AlTi4N3 [P6_3/mmc, #194] by optB88-vdW -> formation energy from the elements -1.64 eV atom⁻¹
Ba5(BO3)3F [Pnma] by LAK -> formation energy from the elements -3.14 eV atom⁻¹
MgZn2-type HfMn2 by vdW-DF2 -> formation energy from the elements -0.26 eV atom⁻¹ [measured: formation enthalpy = -61 kJ/mol (give or take 0.021, by direct synthesis calorimetry)]
mixed-valence perovskite CsAuI3 by r2SCAN, corrected for spin-orbit coupling -> formation energy from the elements -0.83 eV atom⁻¹
SbSBr [Pnma, #62] by r2SCAN-L -> formation energy from the elements -0.50 eV atom⁻¹
InAlP2 [I-42d, #122] by PBEsol -> formation energy from the elements -0.39 eV atom⁻¹
TlCl [Pm-3m] by PBE+D3 (remark: D3 may have made this false) -> formation energy from the elements -1.11 eV atom⁻¹ [measured: formation enthalpy = -204.1 kJ/mol (298 K)]
Li4GeS4 [Pnma, #62] by r2SCAN+rVV10 -> formation energy from the elements -1.21 eV atom⁻¹
CsCl-type CsI by PBE -> formation energy from the elements -1.54 eV atom⁻¹ [measured: formation enthalpy = -337 kJ/mol (298 K)]
Ca3Al2Si3O12 [Ia-3d, #230] by rev-vdW-DF2 -> formation energy from the elements -3.22 eV atom⁻¹ [measured: formation enthalpy = -3.4425 eV/atom (grossular, 298 K)]
inverse spinel NiFe2O4 [Imma, #74] by LAK -> formation energy from the elements -1.77 eV atom⁻¹ [measured: NiFe2O4 (Fd-3m): formation enthalpy = -1081.1 kJ/mol]
Ba3InS4Cl [I4/mcm, #140] by optB86b-vdW -> formation energy from the elements -1.95 eV atom⁻¹
stannite-type Cu2ZnGeSe4 by HSE06 -> formation energy from the elements -0.49 eV atom⁻¹
SbSeI [Pnma, #62] by BEEF-vdW -> formation energy from the elements -0.33 eV atom⁻¹ [measured: formation enthalpy = -77.31 kJ/mol (powder, 298 K, electromotive force)]
ScCl3 [R-3, #148] by SCAN -> formation energy from the elements -2.46 eV atom⁻¹ [measured: formation enthalpy = -220.8 kcal/mol (298 K)]
A15 Mo3Si by r2SCAN+D4 -> formation energy from the elements -0.35 eV atom⁻¹ [measured: formation enthalpy = -0.3016 eV/atom (298 K, Knudsen effusion)]
antifluorite Rb2O [Fm-3m] by MACE-MPA-0 (a learned potential that was trained on PBE), at its own relaxed structure and not DFT's -> formation energy from the elements -0.88 eV atom⁻¹ [measured: formation enthalpy = -78.9 kcal/mol (marked doubtful in source)]
cubic Co3O4 by LDA -> formation energy from the elements -1.29 eV atom⁻¹ [measured: formation enthalpy = -216.3 kcal/mol (spinel, 298 K)]
Zn2In2S5 [R3m, #160] by r2SCAN0 -> formation energy from the elements -0.86 eV atom⁻¹
rhombohedral perovskite CsGeI3 by revPBE (remark: it relaxed far from the starting structure) -> formation energy from the elements -0.85 eV atom⁻¹
rock-salt HoN by BEEF-vdW -> formation energy from the elements -1.70 eV atom⁻¹ [measured: formation enthalpy = -1.84 eV/atom (rock salt)]
fluorite-type YH2 by MACE-MPA-0 (a learned potential that was trained on PBE), at its own relaxed structure and not DFT's -> formation energy from the elements -0.69 eV atom⁻¹ [measured: formation enthalpy = -221.8 kJ/mol, or -0.7663 eV/atom (cubic, 298 K)]
magnetoplumbite-type SrFe12O19 by r2SCAN+U -> formation energy from the elements -1.80 eV atom⁻¹
tetragonal NaBH4 [P4_2/nmc, #137] by r2SCAN+D4 -> formation energy from the elements -0.39 eV atom⁻¹ [measured: NaBH4 (Fm-3m): formation enthalpy = -188.6 kJ/mol, or -0.3258 eV/atom (298 K)]
pseudowollastonite-type SrSiO3 by r2SCAN -> formation energy from the elements -3.29 eV atom⁻¹ [measured: formation enthalpy = -1633 kJ/mol (298 K, Kubaschewski's thermochemical tables)]
Bi2CdS4 [C2/m, #12] by rev-vdW-DF2 -> formation energy from the elements -0.48 eV atom⁻¹
Ti2Ag [I4/mmm, #139] by AM05 -> formation energy from the elements -0.07 eV atom⁻¹ [measured: formation enthalpy = -6.901 kJ/mol, or -0.02384 eV/atom (powder, direct synthesis calorimetry)]
hexagonal Mn5Si3 by BEEF-vdW, with its ensemble's spread -> formation energy from the elements -0.38 eV atom⁻¹ [measured: formation enthalpy = -48 kcal/mol (D88, 298 K)]
PrB6 [Pm-3m, #221] by r2SCAN+rVV10 -> formation energy from the elements -0.56 eV atom⁻¹
klockmannite CuSe [P63/mmc] by rev-vdW-DF2 -> formation energy from the elements -0.11 eV atom⁻¹ [measured: formation enthalpy = -39.5 kJ/mol, or -0.205 eV/atom (α, 298.15 K, direct synthesis calorimetry)]
delta-WC by r2SCAN -> formation energy from the elements -0.17 eV atom⁻¹ [measured: formation enthalpy = -38.07 kJ/mol (298 K)]
GaBr3 [P2_1/c, #14] by HSE06+D3 -> formation energy from the elements -0.91 eV atom⁻¹ [measured: GaBr3 (phase not stated): formation enthalpy = -92.4 kcal/mol (298 K)]